crystal  space group  system  experiment  method  remark  result
TaTiSi2  R-3m  -3% biaxial strain in the (0001) plane, other dimensions held  -  PBEsol  -  mean nearest-neighbour distance 2.472 Å; shortest Ti–neighbor distance in the first coordination shell 2.458 Å; maximum distance from Ti to its first-shell neighbors 2.458 Å
MoFeSi2  #4  sheared by +4.5% between the [010] and [100] axes  -  PBEsol  -  average DOS within approximately ±0.2 eV of the Fermi level 0.787 states/eV per atom; spin polarization near E_F 2.31 %; highest spin magnetic moment among all atomic sites 0.294 Bohr magnetons; energy difference ΔE with respect to the unstrained lattice 8.945 meV atom⁻¹; shear stress σ_s 4.985 GPa
CrAgSe2  #160  under biaxial strain of +1.5% in the (11-20) plane  unstrained CrAgSe2 (R3m): volume 20.74 Å³/atom (300 K, diffraction)  PBE  -  cell volume per atom 22 Å³/atom
In2Ag2CsAs3  #115  under biaxial strain of -0.75% in the (001) plane  -  SevenNet-0 (machine-learned potential)  without LO-TO splitting  highest optical phonon frequency at Γ 167 cm⁻¹
Ni2CoRuSi8  #10  under biaxial strain of -1.5% in the (001) plane  -  PBE  -  lattice constant a 6.824 Å; lattice constant b 3.770 Å; length of lattice vector c 6.665 Å; calculated density 5.165 g cm⁻³; mean nearest-neighbour distance 2.329 Å; shortest Si–neighbor distance in the first coordination shell 2.290 Å
MoSSe  #187  under biaxial strain of +2% in the (0001) plane  MoSSe (P3m1): optical gap 1.78 eV (film, 1 layer, 0 K, photoluminescence of the neutral exciton)  HSE06@PBE  -  theoretical energy gap 0.8 eV
Cu2LaBaO6  #123  -  -  SevenNet-0 (machine-learned potential)  -  cell volume per atom 12 Å³/atom
cubic MnLaO3  -  -  MnLaO3 (Pnma): volume 12.12 Å³/atom (diffraction)  PBE  -  cell volume per atom 12 Å³/atom
cubic perovskite TiPbO3  -  -  -  PBEsol  -  theoretical minimum direct energy gap 1.562 eV
InPdAg2Au  #160  -  -  SevenNet-l3i5 (machine-learned potential)  -  softest optical mode frequency at q = 0 (negative if unstable) 40.49 cm⁻¹
TiSiTe2  Pmm2  at 4.5 GPa  -  PBE  -  Fermi-level density of states 0.516 states/eV per atom
Ge3Sc2Se3Te3  #12  -  -  PBE  -  theoretical energy gap 0.3 eV
tetragonal SnSrO3  #140  -  -  MACE-MPA-0+D3(BJ) (machine-learned potential)  -  E_form -2.5 eV per atom
FeRuBi2O6  #146  -  -  SevenNet-0 (machine-learned potential)  -  cell volume per atom 13 Å³/atom
VP2O7  #14  -  -  PBEsol  -  highest spin magnetic moment among all atomic sites 0.804 Bohr magnetons
SnTiBa2O6  #123  +3% uniaxial strain parallel to [001]  -  vdW-DF-cx  -  theoretical minimum direct energy gap 2.313 eV